DFT results

1. ilmenite cadmium metatitanate: HSE calculated minimum vertical band gap 4.790 eV [measured: CdTiO3 (R-3): band gap = 4.0 eV (film, 151.04 nm, UV-Vis transmission)]
2. Cd6S4SeTe (space group P3m1, no. 156): PBE0+D3(BJ) calculated minimum vertical band gap 1.229 eV
3. GaSc2N3 (space group P-3m1, no. 164), (0001) biaxial strain, ε = +1%: GGA-PBEsol calculated minimum vertical band gap 1.983 eV
4. ZrHfSi2O8 (space group Pmmm, no. 47), keeping the HfTiSi2O8 lattice: mBJ calculated minimum vertical band gap 3.379 eV
5. CdZnS2 (space group P3m1): HSEsol calculated minimum vertical band gap 2.343 eV
6. KSbS2 (space group R-3m, no. 166): LDA calculated minimum vertical band gap 1.260 eV [measured: KSbS2 (C2/c): band gap = 1.67 eV (polycrystal, 300 K, database entry flagged as not calculated)]
7. SnGeS2Se2 (space group Pm, no. 6): B3LYP calculated minimum vertical band gap 1.467 eV
8. CaCdZn2O4 (space group Amm2), -1.5% biaxial strain in the (010) plane: PBEsol+SOC calculated minimum vertical band gap 0.776 eV
9. NbTaLiKO6 (space group R3, no. 146): RPBE calculated minimum vertical band gap 2.695 eV
10. tetragonal lead(II) titanate (space group P4mm, no. 99), (100) biaxial strain, ε = +0.75%: PBE0 calculated minimum vertical band gap 4.349 eV
11. MgAs2O6 (space group P42/mnm, no. 136): PBE0@PBE calculated minimum vertical band gap 3.187 eV
12. MgZn5Te6 (space group Cm): HSE06@PBE calculated minimum vertical band gap 1.956 eV
13. KCsO (space group F-43m, no. 216), (111) biaxial strain, ε = +0.8%: PBE0 calculated minimum vertical band gap 4.521 eV
14. Al2InSb3 (space group P3m1, no. 156): GW (G₀W₀@LDA) calculated minimum vertical band gap 1.066 eV
15. ZrHfSe4 (space group I-4m2, no. 119), (001) biaxial strain, ε = +0.75%: MS2 (remark: doubtful: the gap is so narrow that the bands may be crossed or inverted) calculated minimum vertical band gap 0.256 eV
16. HfS2 (space group Fd-3m), +2% biaxial strain in the (111) plane: PBE0@PBE calculated minimum vertical band gap 2.228 eV